Simulation summary

Bi₂Pb₂O₇ (space group Fd3̄m); r2SCANh; calculated smallest direct gap: 3.121 eV
C₆H₁₀S₆ (space group C2), at 6 gigapascals; HSE06+D3(BJ); mean electron effective mass: 1.41 m_e
TaHf6 (space group I4/mmm); DFT-r2SCAN; formation energy: 0.1 eV/atom
Ba₂SrCdTe₄ (space group P2/m); DFT-HSE06; mean electron effective mass: 0.17 m_e
PtCo3Ge2 (space group P-6m2); PET-OMat-S (machine-learned potential); formation energy: -0.1 eV/atom
Nb2CrAg (space group P4/mmm); MACE-MPA-0 (machine-learned potential) (remark: doubtful: the cell is unstable against strain in DFT); elastic constant C44: 16.02 GPa; Poisson's ratio (Hill average): 0.399; longitudinal speed of sound in a polycrystal: 4.325 km/s; transverse speed of sound in a polycrystal: 1.777 km/s; elastic Debye temperature: 235.1 K
LaFeO₃ (lanthanum orthoferrite) (space group P4/mbm); MACE-MPA-0 (machine-learned potential); volume: 12 Å³/atom; vs experiment: LaFeO3 (Pnma): volume 12.14 Å³/atom (275 K, diffraction)
V6RuCo (space group Pm-3); DFT-PBEsol; density of states within about 0.2 eV of the Fermi level: 0.878 states/eV per atom; shear modulus (Hill average): 105.0 GPa; Young's modulus (Hill average): 274.3 GPa; elastic constant C11: 423.9 GPa; elastic constant C12: 141.5 GPa; elastic constant C44: 86.01 GPa
CrOCl (chromium(III) oxychloride), nanosheet, uniaxial ΔL/L0 = +1% along the in-plane direction orthogonal to a shortest lattice vector; DFT-r2SCAN; largest spin moment on one atom: 2.916 μB; energy relative to the unstrained cell: 1.114 meV/atom; uniaxial stress, positive in tension: 1.871 N/m
MnNi₆Ga (space group P6̄m2); DFT-PBEsol; density of states within about 0.2 eV of the Fermi level: 1.147 states/eV per atom; spin polarisation near the Fermi level: -26.37 %; largest spin moment on one atom: 3.083 μB
MnCu₄Hg₅ (space group P4/mmm), +2.4% (001) biaxial strain, out-of-plane dimension fixed; DFT-PBEsol (remark: doubtful); energy relative to the unstrained cell: 11.27 meV/atom
ZnGa₂SnO₆ (space group R3); DFT-HSE06; volume: 10 Å³/atom
Ti₂Ni₄CdGa (space group P4/mmm); DFT-r2SCAN; calculated band gap: 0.0 eV
TiMn2Fe5 (space group I4/mmm), -1.5% biaxial strain in the (001) plane; DFT-PBEsol (remark: doubtful: it relaxed to a cell whose proportions differ from the given one's by over 8%); volume: 11 Å³/atom
BeMg2SeTe2 (space group Imm2), +1.2% biaxial strain in the (010) plane; DFT-HSE06; volume: 28 Å³/atom
NbCoSi (space group F4̄3m); SevenNet-l3i5 (machine-learned potential); bulk modulus: 181 GPa
SnZrO₃ (space group Amm2), +0.5% biaxial strain parallel to (010); DFT-PBEsol; mean electron effective mass: 0.36 m_e
VWS₂Se₂ (space group P3̄m1); rVV10; density of states within about 0.4 eV of the Fermi level: 0.270 states/eV per atom; spin polarisation near the Fermi level: -33.65 %; shear modulus (Hill average): 30.48 GPa; Young's modulus (Hill average): 76.55 GPa; elastic constant C11: 175.2 GPa; elastic constant C12: 46.87 GPa
Co₃Ni₃In₂ (space group R3m); DFT-r2SCAN; formation energy: 0.1 eV/atom
NdCuIn₃ (space group I4mm); MACE-MPA-0 (machine-learned potential); shear modulus (Hill average): 29.01 GPa; Young's modulus (Hill average): 75.90 GPa; elastic constant C11: 94.50 GPa; elastic constant C12: 46.07 GPa; elastic constant C13: 53.47 GPa; elastic constant C33: 99.75 GPa
AgH₄WNSe₄ (space group I4̄), at the lattice parameters of AgH₄WNS₄; mBJ; median energy of the optical transitions: 3.882 eV
CH₈N₄O₄Se (space group P1̄), at the lattice parameters of CH₈N₄O₄S; HSE06+D3(BJ); calculated smallest direct gap: 6.164 eV
ordered Mg₃Si₀.₅Ge₁.₅ (space group Cm); SevenNet-l3i5 (machine-learned potential); shear modulus (Hill average): 13.00 GPa; Young's modulus (Hill average): 36.05 GPa; highest zone-centre vibration of the computed cell: 261.8 cm⁻¹; energy relative to the Amm2 order: 0.399 meV/atom; Poisson's ratio (Hill average): 0.386; longitudinal speed of sound in a polycrystal: 4.634 km/s
Sr₃Tl (space group P4/mmm), at the lattice parameters of Sr₃Al; vdW-DF3-opt2 (remark: doubtful); density of states within about 0.2 eV of the Fermi level: 1.061 states/eV per atom; mean Fermi velocity: 2.960 10⁵ m/s